With r²SCAN, we obtain for Nb4InAlC2 (space group P-6m2) a N(E) within ~0.2 eV of E_F of 0.424 states/eV per atom.
With AK13, we obtain for Na₃MnH₆ (space group No. 148) a largest local magnetic moment (spin contribution) of 2.108 Bohr magnetons.
Experimentally, P (orthorhombic A17 black phosphorus, Cmce) at ambient pressure has a highest zone-centre phonon of 467 cm⁻¹ (Raman). With rVV10, we obtain for P (space group No. 166) (at p = 6 GPa) (remark: without LO-TO splitting) a highest optical phonon frequency at Γ of 579 cm-1.
With r²SCAN+rVV10, we obtain for Pb4S3Se3Te2 (space group P3m1) (remark: without LO-TO splitting) a highest optical phonon frequency at Γ of 262 cm-1.
With GGA-PBEsol, we obtain for ordered CuAlSe₁.₅S₀.₅ (space group No. 6) a m_h* (harmonic average over directions) of 0.817 mₑ, a Hill-averaged shear modulus G_H of 6.64 GPa, a Young's modulus (Voigt–Reuss–Hill average) of 17.17 GPa, a highest Gamma-point phonon wavenumber of the calculated cell of 457.9 cm-1, an E_mix (ref. CuAlSe₂ and CuAlS₂, both P42/m) of 0.352 meV/atom and a Poisson's ratio (Voigt–Reuss–Hill average) of 0.292.
With LDA, we obtain for Mg₃BN₃ (space group No. 123) (+1.2% uniaxial strain parallel to [001]) a strain energy of 1.177 meV/atom and a stress along the uniaxial loading direction (positive for tension) of 3.125 GPa.
With PBEsol+D3(BJ), we obtain for ordered Mg₀.₅Cd₀.₂₅Zn₀.₂₅Se₀.₇₅S₀.₂₅ (space group No. 8) a calculated energy gap of 1.62 eV.
Calculations on Sc₂Co (space group No. 140) with r²SCAN yield a N(E) within ~0.4 eV of E_F of 1.063 states/eV per atom.
Calculations on BaAg2Ge2 (space group I4/mmm) with r²SCAN yield a N(E) within ~0.2 eV of E_F of 0.349 states/eV per atom.
Calculations on NaBrF₂ (space group No. 194) (-1.5% uniaxial strain parallel to [0001]) with LDA yield a volume of 16.8 A^3/atom.
Calculations on HgCPN (space group No. 11) with rVV10 yield an E_form of 0.27 eV/atom.
Calculations on MgRhSi (space group No. 189) (same cell size and shape as MgRhGa) with r²SCAN yield an e-ph resistivity at 300 K (I ∥ ab) of 97.72 uOhm cm, a c-axis ρ_e-ph at 300 K of 51.67 uOhm cm, an e-ph coupling constant of 1.059 and an electronic mean free path at T = 300 K of 3.097 nm.